Calculated properties

Q: What does r2SCAN+rVV10 give for RbAu₂ [P6/mmm, No. 191]?
A: The net moment is 0.0 μB per atom.

Task: estimate the r2SCAN result for SrAl₇P [I4mm, No. 107].
Answer: energy of formation -0.2 eV per atom

Q: What does HSE06 give for AuCl [P4₂/ncm, No. 138]?
A: The calculated least direct gap is 2.82 eV.

Q: What does r2SCAN, from the Fermi surface give for MoMnGaC [P63mc]?
A: The mean plasma frequency is 2.97 eV.

Q: What does PBEsol give for Na₈S₃ [P3̄m1, No. 164]?
A: The calculated band gap is 0.0 eV.

Task: estimate the HSE06 result for Ba₂Ge [Pnma, No. 62].
Answer: calculated least direct gap 0.30 eV

Q: What does PBEsol give for BaPdAl [P4/nmm]?
A: The density is 5.64 g/cm³ and the states at Fermi level is 0.63 per eV per atom.

Task: estimate the r2SCAN result for Ag2HgI4 [Pmn21].
Answer: net moment 0.0 μB per atom

Q: What does PBE give for Nb2B2C [R-3m]?
A: The density is 7.23 g/cm³, the energy above competing phases is 27 meV/atom, the cohesive energy is 7.51 eV/atom and the states at Fermi level is 0.39 per eV per atom.

Task: estimate the r2SCAN+D3 result for NaNH₂ [Amm2, No. 38].
Answer: net moment 0.0 μB per atom

Q: What does r2SCAN+rVV10 give for NaGaH4 [P31c]?
A: The calculated least direct gap is 4.27 eV.

In experiments on AlPO4 (P3121), the volume is 12.89 Å³/atom (diffraction).
Task: estimate the r2SCAN+rVV10 result for AlPO₄ [C222₁, No. 20].
Answer: volume 14 Å³ per atom

Task: estimate the r2SCAN result for NaTaS2 [P63/mmc] (temperature: 300).
Answer: lattice thermal conductivity in its best direction at 300 K by the Boltzmann equation in r2SCAN 26.14 W/(m K), lattice thermal conductivity in r2SCAN at 300 K in the worst direction 5.68 W/(m K), ratio of the lattice thermal conductivity in r2SCAN at 300 K in the best direction to that in the worst 4.6, mean lattice thermal conductivity with one isotope of each element at 300 K by the Boltzmann equation in r2SCAN 19.43 W/(m K), mean width of the phonons, as a share of their frequency, in r2SCAN at 300 K 0.7 % and share of the lattice thermal conductivity that is tunnelling between modes at 300 K by the Boltzmann equation in r2SCAN 0.0 %

Task: estimate the PBEsol result for Ba₂Mg₁₇ [R3̄m, No. 166] (compare: elements).
Answer: volume in PBEsol 26.06 Å³ per atom and formation energy in PBEsol -0.068 eV per atom

Experiment gives CuI (F-43m) a volume of 27.74 Å³/atom (diffraction).
Task: estimate the r2SCAN+D4 result for CuI [R-3m].
Answer: volume 27 Å³ per atom

Task: estimate the HSE06 result for Ca₂SnS₃ [P3̄m1, No. 164].
Answer: volume 24 Å³ per atom

Task: estimate the r2SCAN+rVV10 result for Zn₂(NH₂)F₃ [Pc, No. 7].
Answer: bulk modulus 25 GPa

Q: What does LDA give for Na₂HgPb [F4̄3m, No. 216]?
A: The density is 8.09 g/cm³ and the states at Fermi level is 0.18 per eV per atom.

Task: estimate the isotropic Eliashberg theory in PBEsol result for ThMg₂ [Fd3̄m, No. 227].
Answer: superconducting temperature by isotropic Eliashberg theory 1.3 K

Task: estimate the PET-OMAD, anharmonic (SCPH), static frequency at 300 K (on a structure that the potential relaxed and DFT didn't) result for LiAgBr₂ [P4̄m2, No. 115] (temperature: 300).
Answer: static frequency of the lowest optical mode at Γ at 300 K by SCPH in a learned potential 36 cm⁻¹

Q: What does r2SCAN give for CaNiGaGe [Cmcm, No. 63]?
A: The density is 5.44 g/cm³, the energy above competing phases is 33 meV/atom, the cohesive energy is 3.92 eV/atom and the states at Fermi level is 0.45 per eV per atom.

Task: estimate the PBEsol, Reuss's bound at 300 K result for Tb2Mo2C3 [C2/m].
Answer: Reuss bulk modulus at 300 K by PBEsol 160 GPa

Q: What does rev-vdW-DF2 give for CdI2-type GeI2 [P-3m1]?
A: The net moment is 0.0 μB per atom.

Task: estimate the r2SCAN+rVV10 result for Bi₃SBr₃ [C2/m, No. 12].
Answer: calculated band gap 0.4 eV